Ni4Mo (space group I4/m), biaxially strained by +3% in the (001) plane; SevenNet-0 (machine-learned potential); volume: 11.8 Å³/atom; vs experiment: unstrained Ni4Mo (I4/m): volume 11.66 Å³/atom (diffraction)
Zn4CdSSe4 (space group I-4m2); PBEsol; bulk modulus: 65 GPa
SnAu7 (space group Fm-3m); rVV10; volume: 19.4 Å³/atom
Ba5Ta4O15 (space group P-3m1); HSE06; calculated band gap: 4.53 eV; vs experiment: band gap 3.9 eV (layered perovskite type, powder)
PtAsO2F6 (space group Cmmm); HSE06+D3(BJ); largest spin moment on one atom: 0.446 μB
Zn3HgSn2Te6 (space group P3m1); MACE-MPA-0 (machine-learned potential) (remark: without LO-TO splitting); top optical phonon: 168 cm-1
AlInTiY (space group P4mm), at the lattice parameters of YScInAl; r2SCAN; mean distance to the nearest neighbour: 2.975 Å; mean distance from the Ti site to its 8 nearest neighbours: 2.930 Å
MgPtRhHf (space group I-4m2); r2SCAN; volume: 16.3 Å³/atom
Rb2GeF2Cl4 (space group C2/m); r²SCAN+SOC; volume: 25.4 Å³/atom
1T-SnSe2 (space group P-3m1), biaxially strained by +3% in the (0001) plane; r²SCAN+D3(BJ); calculated smallest direct gap: 0.736 eV; vs experiment: unstrained SnSe2 (CdI2 type, P-3m1): smallest direct gap 1.97 eV (single crystal, 77 K, allowed direct transitions, optical absorption edge)
half-Heusler PtTiGe, +2% [001] uniaxial strain, lateral dimensions fixed; WC (remark: without LO-TO splitting); top optical phonon: 233 cm-1
CdPb2HgSTe3 (space group Pm); r²SCAN-L; mean electron mass: 0.46 m_e
LaInO3 (space group R-3c); r2SCAN; highest zone-centre vibration of the computed cell: 647.3 cm⁻¹
Nb2Ni3RhAl6 (space group I4mm), at 5 GPa; PET-MAD-S 1.6 (machine-learned potential); lowest optical phonon at the zone centre (negative if imaginary): 131.8 cm⁻¹
Al2GaN2P (space group P3m1); PBEsol; lowest optical phonon at the zone centre (negative if imaginary): 107.7 cm⁻¹; resistivity from phonons at 300 K (in the basal plane): 38.79 μΩ cm; resistivity from phonons at 300 K (along c): 56.97 μΩ cm; electron-phonon coupling constant λ: 0.275; electrons' mean free path at 300 K: 16.21 nm
BaAu3Ag2 (space group P6/mmm); LDA; calculated band gap: 0.00 eV
ZnMg2N2 (space group I4/mmm), +2% strain applied along the [100] axis; PET-OMAD-S (machine-learned potential); volume: 12.0 Å³/atom
FeB (space group P-6m2), biaxially strained by +0.75% in the (11-20) plane; PBEsol; calculated band gap: 0.00 eV; vs experiment: unstrained FeB (Pnma): band gap 0 eV (a metal, no gap)
SnHf2Se5Te (space group Cm); PBEsol; calculated band gap: 0.00 eV
In5Mg3Pd4 (space group P-43m); PET-OMat-S (machine-learned potential); shear modulus (Hill average): 7.66 GPa; Young's modulus (Hill average): 22.12 GPa; elastic constant C11: 77.23 GPa; elastic constant C12: 60.56 GPa; elastic constant C44: 7.24 GPa; Poisson's ratio (Hill average): 0.444
W4Si3Ge5 (space group Imm2), at 10 GPa; r²SCAN+SOC; density of states within about 0.4 eV of the Fermi level: 0.157 states/eV per atom
PbNaSeCl (space group R3m); PET-OMat-S (machine-learned potential) (remark: without LO-TO splitting); top optical phonon: 172 cm-1
MgLi2SiSe3S (space group P1), at the lattice parameters of Li2MgGeSe3S; HSE06; calculated smallest direct gap: 4.014 eV
RuPdCaGe2 (space group I-4m2); r2SCAN; density of states within about 0.4 eV of the Fermi level: 0.377 states/eV per atom
GaAu (space group I41/amd); MS2 (remark: doubtful: it includes the strain energy of another functional's geometry); energy of formation: -0.12 eV/atom
BaCa4Te5 (space group C2/m); MACE-MPA-0 (machine-learned potential); volume: 35.1 Å³/atom
AlGaInN3 (space group P3m1), biaxially strained by -1% in the (11-20) plane; SCAN+rVV10; energy relative to the unstrained cell: 3.198 meV/atom; mean in-plane stress, positive in tension: -3.883 GPa
Al6P5As (space group Pmm2); PET-OMAD-S (machine-learned potential) (remark: without LO-TO splitting); top optical phonon: 452 cm-1
GaNiHf2 (space group P4/mmm); PBEsol; phonon-limited resistivity at 300 K: 45.9 μΩ cm
delafossite PdCoO2 (space group R-3m), -1.2% biaxial strain in the (0001) plane; vdW-DF2 (remark: without LO-TO splitting); top optical phonon: 632 cm-1; vs experiment: unstrained PdCoO2 (delafossite, R-3m): highest zone-centre phonon 730 cm⁻¹ (single crystal)
Sr2N2Cl (space group C2/c), ε_biax = -3% in the (001) plane, all other strains zero; PBEsol; density of states within about 0.2 eV of the Fermi level: 0.431 states/eV per atom; energy relative to the unstrained cell: 13.78 meV/atom; mean in-plane stress, positive in tension: -4.162 GPa
Si4GeSn3 (space group Cmm2), biaxially strained by +1.5% in the (001) plane; r2SCAN; volume: 26.0 Å³/atom